Simulation summary

Task: estimate the DFT (LDA) result for a niobium atom occupying a hafnium lattice site (site 1 of 3) in Hf$_3$MoN$_4$ (space group Pmn2$_1$) (with 16.7% niobium).
Answer: density of states within about 0.4 eV of the Fermi energy 0.352 states/eV per atom

Task: estimate the PET-OMat-S (machine-learned potential) result for Zr2SnGeSi2N8 (space group Pm).
Answer: highest phonon frequency at q = 0 for the cell used in the calculation 956.9 cm⁻¹

Q: What does DFT-r2SCAN give for C40 NbSi2 (space group P6422) (remark: doubtful: it includes the strain energy of another functional's geometry)?
A: The formation energy is -0.53 eV atom⁻¹.
In experiments on it, the formation enthalpy is -138.1 kJ/mol (hexagonal, 298 K).

Task: estimate the DFT-PBEsol result for Pd2GeSi (space group Pmn21) (remark: doubtful: it includes the strain energy of another functional's geometry).
Answer: formation energy -0.51 eV atom⁻¹

Q: What does r²SCAN+rVV10 give for a neutral tellurium vacancy in Pb$_4$TeSe$_3$ (space group Pm$\bar{3}$m) (32-atom simulation cell, with respect to the elemental phases)?
A: The formation enthalpy is 1.93 eV.

Q: What does MACE-MPA-0 (machine-learned potential) give for a calcium atom occupying a strontium lattice site in SrHfC$_3$N$_6$ (space group R3) (1 out of 4)?
A: The energy of substitution is -0.10 eV.

Task: estimate the DFT-PBEsol result for TiVWNbO8 (space group Pmmm) (remark: doubtful: the cell and its end members may not have kept one structure).
Answer: energy of mixing ΔE$_{mix}$ (reference states: TiW$_2$NbO$_8$ and TiV$_2$NbO$_8$, both in space group Pmmm) -30.42 meV atom⁻¹

Q: What does DFT-PBEsol give for the (100) surface of RhCuAl$_4$ (space group I422) (thickness t = 6.0 Å)?
A: The specific surface energy is 1.76 J/m².

Task: estimate the DFT-r2SCAN result for Pb$_2$Si$_2$GeC$_3$ (space group Fmm2).
Answer: theoretical electronic band gap 0.00 eV

Q: What does DFT-PBEsol give for the (010) surface of K2PdO2 (space group Immm) (5.3 Å film)?
A: The vacuum work function is 1.67 eV.

Q: What does DFT-r2SCAN give for lithium calcium silicate (space group I$\bar{4}$2m)?
A: The mean atomic volume is 10.2 Å³ per atom.
Experimentally, it has a volume of 10.33 Å³/atom (diffraction).

Q: What does PET-OMAD-S+D3(BJ) (machine-learned potential) give for a sheet of antimony telluride (space group R$\bar{3}$m) (2 monolayers)?
A: The cleaving energy is 0.82 J/m².

Q: What does DFT-PBE give for the (11-20) surface of Li4SSe (space group R-3m) (6.2 Å film)?
A: The electron affinity is 2.27 eV.

Q: What does PBE+D3(BJ) give for Td-tungsten ditelluride?
A: The mean atomic volume is 24.6 Å³ per atom.

Task: estimate the DFT-PBEsol result for lutetium fluoride (space group P$\bar{3}$m1).
Answer: theoretical electronic band gap 7.08 eV

Q: What does DFT-PBE give for the (010) surface of Ca$_2$AgGe (space group Amm2) (thickness t = 7.7 Å)?
A: The vacuum work function is 2.96 eV.

Q: What does r²SCAN+rVV10 give for a sheet of MgP$_2$SnS$_6$ (space group C2) (2 monolayers)?
A: The hole effective mass m$_h$* harmonically averaged over directions is 0.868 m₀.

Task: estimate the SevenNet-l3i5 (machine-learned potential) result for a neutral aluminum vacancy in 2H-aluminum phosphide (P-rich limit, 48-atom supercell).
Answer: formation enthalpy 2.46 eV

Q: What does SevenNet-0 (machine-learned potential) give for the (11$\bar{2}$0) surface of NiPt (space group R$\bar{3}$m) (thickness t = 9.4 Å)?
A: The specific surface energy is 1.98 J/m².

Task: estimate the HSE06@PBE result for a sheet of Ge$_2$SSe (space group P2$_1$/m) (4 monolayers).
Answer: theoretical smallest direct gap 1.762 eV
Measurements on bulk Ge2SSe (alloy, Pnma) find a smallest direct gap of 1.38 eV (polarised absorption and photoreflectance).

Q: What does DFT-r2SCAN give for a barium atom occupying an yttrium lattice site in YBiO$_4$ (space group I4$_1$/amd) (1 out of 4)?
A: The lattice parameter along the a axis is 7.472 Å, the c-axis lattice parameter is 7.102 Å, the average distance from the dopant site to its 8 nearest neighbors is 2.609 Å and the ΔV$_{atom}$/V$_{atom}$ is 5.971 %.

Task: estimate the DFT-HSE06 result for a sheet of Hg$_2$SiO$_4$ (space group Fddd) (2 monolayers).
Answer: VBM depth below vacuum 7.82 eV

Task: estimate the DFT-r2SCAN result for elpasolite cesium sodium yttrium fluoride.
Answer: lattice parameter along the a axis 9.013 Å
When Cs2NaYF6 (Fm-3m) is measured, a = 9.056 Å (cubic elpasolite).

Q: What does DFT (LDA) give for InGaAl2O6 (space group R3)?
A: The average electron effective mass is 0.31 m₀.